| compound | space group | case | lab value | theory | remark | result |
|---|---|---|---|---|---|---|
| CuAu-type LiBi | - | at 2 GPa | - | GGA-PBEsol | doubtful | density of states within about 0.2 eV of the Fermi level 0.308 states/eV per atom |
| CdHg2Te3 | C2 | - | - | GGA-PBE | - | volume 34 Å³ per atom |
| Ag4CuNiSn2 | Pm | -2.4% biaxial strain in the (010) plane | - | PET-OMat-S (machine-learned potential) | - | volume 17 Å³ per atom |
| CuI2 | - | freestanding sheet | - | r2SCAN meta-GGA | - | mean distance to the nearest neighbour 2.547 Å; height between the outermost atoms 3.247 Å; lattice constant a 3.924 Å; mean distance from the Cu site to its 4 nearest neighbours 2.547 Å |
| Cs3Bi | Fm-3m | at 2 GPa | - | r²SCAN+SOC | - | Poisson's ratio (Hill average) 0.340 |
| B2 CuPd | - | - | volume = 13.34 Å³/atom (diffraction) | SevenNet-0 (machine-learned potential) | - | volume 14 Å³ per atom |
| Ba2PbGeO6 | P4/mmm | - | - | GGA-PBEsol | - | volume 14 Å³ per atom |
| K6TaNbO16 | C2 | -2% biaxial strain in the (001) plane | - | GGA-PBE | doubtful | hole mass (harmonic mean over directions) 4.180 m_e |